Compound; Symmetry; System; Theory; Atomic volume [Å³ per atom]; observed
Bi3InO6; No. 206; -; r2SCAN; 16.3; -
GaAlTe2; R3m; -; r2SCAN; 32.2; -
Sc6Hf4C8Bi; No. 11; -; r2SCAN; 15.3; -
BiCuI4; No. 91; -; r2SCAN+rVV10; 37.0; -
BaCa7Ta16O48; Cm; no spin; r2SCANh; 13.1; -
KCoGa6; P4/mmm; -; r2SCAN+rVV10; 18.6; -
K2MgSiO4; No. 29; -; r2SCAN; 14.6; -
ordered CsFeSn0.125Si1.875O6; No. 1; -; r2SCAN+U; 16.7; -
La8Cr3TiRu4O24; No. 2; -; r2SCAN; 12.2; -
BaZn(O2)2; No. 122; -; r2SCAN; 14.9; -
Zr2RuSb2; No. 160; -; r2SCAN; 23.2; -
Be9C3N2; No. 10; -; r2SCAN; 6.8; -
Hf11WN16; No. 81; -; HSE06; 10.8; -
CoSc10AlTa2Nb10O48; No. 1; -; r2SCAN; 11.4; -
ordered SrTe0.4S0.6; No. 166; -; r2SCAN+rVV10; 30.9; -
Li3Ca2PN4; No. 164; -; r2SCAN; 10.9; -
Gd4VO4Se4; No. 12; -; r2SCAN; 19.4; -
BaTaSe3; No. 194; -; r2SCAN; 26.7; -
KSr3Ir8; No. 155; -; r2SCAN; 24.3; -
CsCdIn2As3; No. 131; -; r2SCAN; 31.1; -
Cs2O (caesium oxide); No. 164; -; optB86b-vdW; 32.9; Cs2O (R-3m): volume = 33.10 Å³/atom (diffraction)
Cu9O8(O2); P-1; -; r2SCAN+U+rVV10; 10.4; -
BiInSn6Te8; No. 6; -; r2SCAN; 32.9; -
Pd2PtCu4; R-3m; -; r2SCAN; 13.2; -
Y7Th2C3N3F6; No. 156; -; r2SCAN; 15.2; -
CaBiZnVO6; Pnma; -; r2SCAN; 14.3; -
β-alumina-type KFe11O17; -; -; r2SCAN+U; 12.6; -
Ac3MgIr; No. 62; -; r2SCAN+rVV10; 38.1; -
Ca2NbO4F; No. 62; -; HSE06; 14.7; -
CaMgMnO4; No. 26; -; r2SCAN+U; 10.2; -
CeNi4Si; No. 65; -; r2SCAN; 13.5; -
Pb2TeO6; No. 149; -; r2SCAN; 15.4; -